Computed values

1. tetragonal ZrTiO$_{4}$ (100) (space group I$\bar{4}$m2), 3.9 Å thick layer: DFT (PBEsol) calculated smallest valence-to-conduction band gap at the same k-point 3.856 eV [lab value: bulk ZrTiO4 (alloy, Pbcn): band gap 3.65 eV (diffuse reflectance at room temperature)]
2. rhombohedral InF$_{3}$ (space group R$\bar{3}$c), gallium incorporated on the indium sublattice, 1 in every 8 substituted: r2SCAN meta-GGA length of lattice vector a 5.195 Å, c 14.53 Å, doped-site bond distance d$_{avg}$, averaged over the 6 nearest neighbours 1.913 Å, ΔV/V (per-atom volumes) -3.415 %
3. rhombohedral HgZnTe$_{2}$ (11$\bar{2}$0) (space group R3m), 6.7 Å thick layer: WC E$_{vac}$ − E$_{VBM}$ 5.09 eV
4. Au2In3Sn (space group R-3m): DFT (PBEsol) V/N 23.6 Å³ per atom
5. tetragonal Cs$_{2}$AgBiI$_{4}$Br$_{2}$ (space group I4/mmm): PET-OMAD-S (machine-learned potential) maximum zone-centre vibrational frequency of the computational cell 149.8 cm⁻¹
6. trigonal PtSSe (space group P3m1), titanium incorporated on the platinum sublattice (next to 6 Se), 1 in every 8 substituted: DFT-LDA (remark: doubtful: it includes the strain energy of another functional's geometry) substitution energy -2.26 eV
7. tetragonal HfZrNbN$_{3}$ (space group I4mm): DFT (PBEsol) V/N 11.3 Å³ per atom
8. cubic Pb$_{4}$TeS$_{3}$ (space group Pm$\bar{3}$m): PW91 (remark: doubtful: it includes the strain energy of another functional's geometry) enthalpy of mixing ΔH$_{mix}$ from the Fm$\bar{3}$m end members PbS and PbTe 70.05 meV/atom
9. GaAlO$_{3}$, (0001)-cut slab, film thickness ~9 Å: DFT (PBE) calculated energy band gap 3.45 eV
10. gamma-Ge3N4 (space group Fd-3m), neutral Ge vacancy (6-fold site), 28-atom cell, Ge-rich: PBE+D3 (remark: doubtful: it includes the strain energy of another functional's geometry) energy of formation 7.62 eV
11. pyrite-type PtBi$_{2}$ (001) (space group Pa$\bar{3}$), 13.4 Å thick layer: optB86b-vdW electron work function 4.25 eV
12. monoclinic Mo$_{2}$SeTe$_{3}$ (space group Pm): DFT (PBEsol) DOS within ~0.4 eV of E$_{F}$ 0.374 states/eV per atom
13. α-CuInSe$_{2}$, tin incorporated on the indium sublattice, doped with 12.5% tin and biaxially strained by +1.5% in the (001) plane: r2SCAN meta-GGA calculated electronic gap between occupied and empty levels 0.000 eV
14. paraguanajuatite (Bi$_{2}$Se$_{3}$), 2D form, 1-layer-thick film: DFT-LDA cleavage energy E$_{cl}$ 0.29 J/m²
15. BiSb5Se3Te6 (space group Cm): PET-OMat-S+D3(BJ) (machine-learned potential) E$_{form}$ -0.22 eV per atom
16. tetragonal Cd$_{2}$TeS (space group P$\bar{4}$m2): RPBE θ$_{D}$ from elastic constants 172.6 K